Calculated properties

In experiments on HgS (α (cinnabar), P3121), the formation enthalpy is -58.2 kJ/mol (298 K).
Task: estimate the DFT-r2SCAN result for HgS in R3m.
Answer: ΔEf -0.2 eV atom⁻¹

Q: What does DFT-PBEsol give for HfCoNiSi3 in R3m, no. 160 ((0001)-plane biaxial strain: +0.5%)?
A: The V/N is 14 Å3/atom.

Q: What does DFT-HSE06 give for Na2MgGeS4 in I-42m?
A: The V/N is 21 Å3/atom.

Q: What does PET-OMat-S (machine-learned potential) give for tetragonal Zn2TiO4 ((001)-plane biaxial strain: +0.75%)?
A: The energy difference ΔE with respect to the unstrained lattice is 0.704 meV/atom and the average in-plane stress (tensile positive) is 1.334 GPa.

Task: estimate the DFT-r2SCAN result for GaB2NP2 in P3m1, no. 156 (same cell size and shape as GaB2NAs2).
Answer: computed band-gap energy 0.8 eV

Q: What does PET-OMat-S (machine-learned potential) give for BaTiSe3 in P3m1, no. 156?
A: The V/N is 28 Å3/atom.

Task: estimate the MACE-MPA-0 (machine-learned potential) result for CoCuIn in I4mm, no. 107.
Answer: wavenumber of the lowest-lying optical phonon at the Brillouin zone centre (negative if imaginary) 129.7 cm⁻¹

Q: What does PBEsol+DMFT give for Ti8CoPd3 in P4/mmm, no. 123 ((110)-plane biaxial strain: +2%)?
A: The computed band-gap energy is 0.0 eV.

Q: What does r2SCAN+rVV10 give for PtNi3Cu2 in P-3m1?
A: The V/N is 12 Å3/atom.

In the lab, unstrained CrGa (R-3m) shows a volume of 13.78 Å³/atom (diffraction).
Task: estimate the MACE-MPA-0 (machine-learned potential) result for CrGa in Pm-3m (-0.8% uniaxial strain along [111]).
Answer: V/N 14 Å3/atom

Q: What does DFT-HSE06 give for In2AsP in Imma, no. 74 (remark: doubtful: it includes the strain energy of another functional's geometry)?
A: The ΔEf is 0.0 eV atom⁻¹.

Q: What does DFT-PBEsol give for BaVMnP2 in I-4m2 (remark: doubtful)?
A: The net magnetization is 0.3 μB/atom.

Task: estimate the r2SCAN+D3(BJ) result for C30H36Br2N2O4 in P-1, no. 2 (remark: doubtful: the cell isn't fully relaxed).
Answer: computed direct band gap 2.010 eV

Task: estimate the DFT-PBEsol result for Hf3Nb3Ru4Ir2 in P4/mmm.
Answer: mean density of states in a window of roughly ±0.4 eV centred on EF 0.960 states/eV per atom

Task: estimate the DFT-HSE06 result for Pt2ZnGa2 in P-3m1, no. 164.
Answer: wavenumber of the lowest-lying optical phonon at the Brillouin zone centre (negative if imaginary) 89.00 cm⁻¹

Q: What does MACE-MPA-0 (machine-learned potential) give for Pd7In in I4/mmm (-4.5% uniaxial strain along [001])?
A: The energy difference ΔE with respect to the unstrained lattice is 4.903 meV/atom and the σ_uniaxial (tensile > 0) is -1.885 GPa.